mTASK predicts that LaRh4Sn6 (I-42m) has a density of states within about 0.4 eV of the Fermi level of 0.354 states/eV per atom.
DFT (PBEsol) predicts that a (100)-oriented film of CrNa3O4 (about 10 Å thick (on the ordered crystal's own axes), with Se for the outermost O) has a density of states within about 0.2 eV of the Fermi level of 0.546 states/eV per atom, a spin polarisation near the Fermi level of 100 % and a largest spin moment on one atom of 0.888 μB.
r2SCAN meta-GGA predicts that Sb substituting for N (site 3 of 3) in In3Ga2N5 (Imm2) (1 in 15) has a substitution energy of 3.66 eV.
SevenNet-l3i5 (machine-learned potential) predicts that an As atom occupying a Ge lattice site (As_Ge) (9-fold site) in Ge4Pd2Sc3 (C2/m) (1 in 12) has a substitution energy of -0.28 eV.
DFT-LDA gives STe4Zn5 (Imm2) a mean electron effective mass of 0.08 electron masses.
MACE-MPA-0 (machine-learned potential) gives a Pd atom occupying a Ni lattice site (Pd_Ni) (6-fold site) in La7Ni16 (Fmm2) (1 in 32) a substitution energy of -0.64 eV.
DFT-LDA gives a neutral Zn-on-Mg antisite (12-fold site) in Mg2ScZn (P4mm) (32-atom cell) a density of states within about 0.4 eV of the Fermi level of 0.703 states/eV per atom.
MS-B86bl predicts that rocksalt tantalum(IV) carbide has a volume of 11.1 Å³ per atom. In experiments on TaC (Fm-3m), the volume is 11.04 Å³/atom (diffraction).
r2SCAN meta-GGA gives copper indium disulfide (R3m) a lattice constant a of 3.918 Å, a lattice constant c of 19.16 Å, a density of 4.740 g/cm³, a mean distance to the nearest neighbour of 2.351 Å and a shortest distance between two atoms of 2.303 Å. Measurements on CuInS2 (chalcopyrite, I-42d) find a density of 4.75 g/cm³.
HSE06 hybrid DFT predicts that a (110)-oriented surface of CrN5Ti2Zr2 (I4mm) (6.6 Å film) (remark: not the ground state) has a density of states within about 0.2 eV of the Fermi level of 0.193 states/eV per atom, a spin polarisation near the Fermi level of -1.66 % and a largest spin moment on one atom of 3.087 μB.
rVV10 predicts that FeC6N6H8O2 (C2/m) has a calculated gap between filled and empty levels of 0.252 eV.
DFT (PBEsol) gives Ga3Rh2Ru (P4/mmm) a lowest optical phonon at the zone centre (negative if imaginary) of 83.12 cm⁻¹.